DFT results

Compound, Symmetry, Case, Method, Remark, Result, expt.
orthorhombic Nb₃O₈W, "C222, no. 21", -, DFT (LDA), -, formation energy -2.78 eV per atom, -
WPb2, P6222, "(0001) surface, 7.6 Å film", DFT (PBE), -, surface energy 0.59 J/m², -
orthorhombic NbO₆Pb₂Sc, "Amm2, no. 38", -, SevenNet-0 (machine-learned potential), -, volume 14.5 Å³ per atom, -
BaGa2Au3, P-3m1, -, r2SCAN+D3(BJ), -, density of states within about 0.4 eV of the Fermi level 0.380 states/eV per atom, -
SrCu2O3, Cmmm, "N substituting for O (3-fold site), 16.7% N", rSCAN, doubtful, density of states within about 0.4 eV of the Fermi level 0.313 states/eV per atom, -
tetragonal ordered Hf₀.₅Ti₀.₅O₂, "I4̄m2, no. 119", -, HSE03, -, calculated band gap 3.38 eV, "Hf0.5Ti0.5O2 (orthorhombic, Pbcn): optical gap = 3.42 eV (film, annealed, indirect allowed transition, XPS Hf:Ti 0.38:0.62, optical absorption)"
orthorhombic HfN₃NbTi(010) surface, "Imm2, no. 44", 6.5 Å thick layer, DFT (r2SCAN), -, density of states within about 0.2 eV of the Fermi level 0.293 states/eV per atom, -
hexagonal GdCl₃ (gadolinium chloride), "P6₃/m, no. 176", "(0001) facet, 8.1 Å thick layer", DFT (r2SCAN), doubtful: it includes the strain energy of another functional's geometry, surface energy 0.11 J/m², -
stannite copper manganese tin sulfide, "I4̄2m, no. 121", -, DFT (PBEsol), -, lattice constant a 5.415 Å; lattice constant c 10.68 Å, "a = 5.517, c = 10.806 Å (single crystal, 300 K, single-crystal neutron diffraction)"
Bi₄Sb₂Te₉, -, "neutral v_Sb defect in a sheet, 30 atoms per supercell", DFT (r2SCAN), -, height between the outermost atoms 7.741 Å, -
rhombohedral Bi₂S₃ (bismuth(III) sulfide), "R3̄m, no. 166", -, PBE+D3(BJ), -, lattice constant a 4.011 Å; lattice constant c 27.35 Å; density 6.719 g/cm³; mean distance to the nearest neighbour 2.777 Å; mean spacing of the layers 9.118 Å, "Bi2S3 (bismuthinite, Pnma): density = 6.8 g/cm³"
2H-MoS2, P63/mmc, "As substituting for S, under +2% of biaxial strain in the (0001) plane, 6.25% As", DFT (LDA), -, calculated widest gap near the Fermi level 0.224 eV; calculated gap between filled and empty levels 0.000 eV, -